{"compound": "HfN₂Y", "space_group": "No. 166", "method": "DFT-LDA", "volume [Å³ per atom]": 12.3}
{"compound": "SnSi5C6", "space_group": "Pmm2", "method": "PET-OMAD-S (machine-learned potential)", "lowest optical phonon at the zone centre (negative if imaginary) [cm⁻¹]": 131.9, "mean lattice thermal conductivity at 300 K [W/(m K)]": 121.8, "mean lattice thermal conductivity at 300 K with a single isotope of each element [W/(m K)]": 143.5}
{"compound": "Br₂K₃N₄Na", "space_group": "No. 8", "method": "r²SCAN", "lowest optical phonon at the zone centre (negative if imaginary) [cm⁻¹]": 49.07}
{"compound": "Mo₃Nb₅", "space_group": "No. 123", "system": "+1% isotropic strain within the (100) plane", "method": "r²SCAN+D3(BJ)-ATM", "calculated band gap [eV]": 0.00}
{"compound": "NiPt", "space_group": "No. 166", "system": "+1% isotropic strain within the (112̄0) plane", "measured": "unstrained Ni0.5Pt0.5 (alloy, Fm-3m): saturation moment per atom 0.22 μB (average moment per atom)", "method": "DFT-LDA", "magnetic moment [μB per atom]": 0.46}
{"compound": "CN₃Ta₃V", "space_group": "No. 156", "method": "vdW-DF2", "volume [Å³ per atom]": 11.2}
{"compound": "ScTe", "space_group": "No. 194", "system": "-0.8% isotropic strain within the (0001) plane", "method": "TM", "density of states within about 0.2 eV of the Fermi level [states/eV per atom]": 0.547, "energy relative to the unstrained cell [meV/atom]": 0.663, "mean in-plane stress, positive in tension [GPa]": -0.519}
{"compound": "Tl3TaTe4", "space_group": "I-43m", "method": "GGA-PBEsol", "remark": "without LO-TO splitting", "highest zone-center phonon [cm⁻¹]": 219}
{"compound": "AlIn₄N₅", "space_group": "No. 44", "system": "+1.2% strain applied along the [010] axis", "method": "B1WC", "calculated band gap [eV]": 0.97}
{"compound": "AgBaLaS₃", "space_group": "No. 63", "method": "DFT-LDA", "remark": "doubtful: it includes the strain energy of another functional's geometry", "formation energy [eV per atom]": -1.79}
{"compound": "Mo₃NiTa₂", "space_group": "No. 166", "method": "MACE-MPA-0 (machine-learned potential)", "lowest optical phonon at the zone centre (negative if imaginary) [cm⁻¹]": 77.22}
{"compound": "NiTa", "space_group": "No. 11", "method": "GGA-PBEsol", "Poisson's ratio (Hill average)": 0.360, "longitudinal speed of sound in a polycrystal [km/s]": 4.727, "transverse speed of sound in a polycrystal [km/s]": 2.208, "elastic Debye temperature [K]": 308.0}
{"compound": "Ga₃La", "space_group": "No. 59", "method": "rev-vdW-DF2", "remark": "doubtful: it includes the strain energy of another functional's geometry", "formation energy [eV per atom]": -0.55}
{"compound": "CsAgPbF6", "space_group": "P312", "method": "GGA-PBEsol", "bulk modulus [GPa]": 20}
{"compound": "Gd₃OTi", "space_group": "No. 115", "system": "at the lattice parameters of Gd₃ZrO", "method": "GGA-PBEsol", "remark": "doubtful", "calculated band gap [eV]": 0.00}
{"compound": "Al₄CuSi", "space_group": "No. 166", "method": "r²SCAN", "density [g/cm³]": 3.304, "mean distance to the nearest neighbour [Å]": 2.469, "lattice constant a [Å]": 4.190, "lattice constant c [Å]": 19.79, "mean distance from the Cu site to its 8 nearest neighbours [Å]": 2.486}
{"compound": "Mg₂SSe", "space_group": "No. 166", "method": "DFT-LDA", "calculated smallest direct gap [eV]": 2.507}
{"compound": "IrNiSn4", "space_group": "R-3m", "method": "r²SCAN+rVV10", "formation energy [eV per atom]": -0.24}
{"compound": "TeS2", "space_group": "C2", "method": "rVV10", "volume [Å³ per atom]": 26.9}
{"compound": "Rb2SrCdAs2", "space_group": "P-4m2", "method": "r²SCAN", "calculated smallest direct gap [eV]": 0.918}
{"compound": "Al₂In₂NP₃", "space_group": "No. 25", "method": "rVV10", "volume [Å³ per atom]": 20.6}
{"compound": "AsCu₄", "space_group": "No. 87", "method": "SOGGA11", "elastic constant C33 [GPa]": 165.5, "elastic constant C44 [GPa]": 39.79, "Poisson's ratio (Hill average)": 0.394, "longitudinal speed of sound in a polycrystal [km/s]": 4.658, "transverse speed of sound in a polycrystal [km/s]": 1.948, "elastic Debye temperature [K]": 274.9}
{"compound": "CuInSSe", "space_group": "No. 24", "system": "-1.5% strain applied along the [001] axis", "method": "GGA-PBEsol", "remark": "without LO-TO splitting", "highest zone-center phonon [cm⁻¹]": 299}
{"compound": "Fe₄Ir", "space_group": "No. 87", "system": "+3% strain applied along the [110] axis", "method": "optB86b-vdW", "density of states within about 0.2 eV of the Fermi level [states/eV per atom]": 0.892, "spin polarisation near the Fermi level [%]": 10.64, "largest spin moment on one atom [μB]": 2.574}
{"compound": "InTe", "space_group": "No. 187", "measured": "InTe (Fm-3m): volume 29.22 Å³/atom (diffraction)", "method": "PET-OMAD-S+D3(BJ) (machine-learned potential)", "volume [Å³ per atom]": 32.7}
{"compound": "O₂Sn", "space_group": "No. 12", "measured": "O2Sn (rutile, P42/mnm): highest zone-centre phonon 777 cm⁻¹ (single crystal, B2g mode)", "method": "r²SCAN", "remark": "without LO-TO splitting", "highest zone-center phonon [cm⁻¹]": 756}
{"compound": "LaPd2Sn2", "space_group": "C2/m", "method": "MACE-MPA-0 (machine-learned potential)", "formation energy [eV per atom]": -0.80}
{"compound": "Au₅La", "space_group": "No. 216", "method": "r²SCAN", "density [g/cm³]": 15.25, "mean distance to the nearest neighbour [Å]": 2.936, "lattice constant a [Å]": 7.881, "mean distance from the La site to its 16 nearest neighbours [Å]": 3.305}
{"compound": "Al₇Ba₂Sn", "space_group": "No. 115", "method": "GGA-PBEsol", "volume [Å³ per atom]": 23.8}
{"compound": "HfNNb₂", "space_group": "No. 129", "method": "GGA-PBEsol", "elastic constant C33 [GPa]": 327.8, "elastic constant C44 [GPa]": 51.16, "Poisson's ratio (Hill average)": 0.360, "longitudinal speed of sound in a polycrystal [km/s]": 5.277, "transverse speed of sound in a polycrystal [km/s]": 2.467, "elastic Debye temperature [K]": 337.2}
{"compound": "SnPbS4", "space_group": "P3m1", "system": "1 + 1 superlattice", "method": "rev-vdW-DF2", "mean lattice thermal conductivity at 300 K [W/(m K)]": 4.514, "lattice thermal conductivity across the c axis at 300 K [W/(m K)]": 6.411, "lattice thermal conductivity along the c axis at 300 K [W/(m K)]": 0.720, "mean lattice thermal conductivity at 300 K with a single isotope of each element [W/(m K)]": 4.556}
{"compound": "CMgN₂", "space_group": "No. 166", "system": "(0001) biaxial strain, ε∥ = +2.25%, ε⊥ = 0", "method": "HSE", "mean distance to the nearest neighbour [Å]": 1.477, "shortest distance from N to its first shell of neighbours [Å]": 1.224, "longest distance from N to its first shell of neighbours [Å]": 1.224}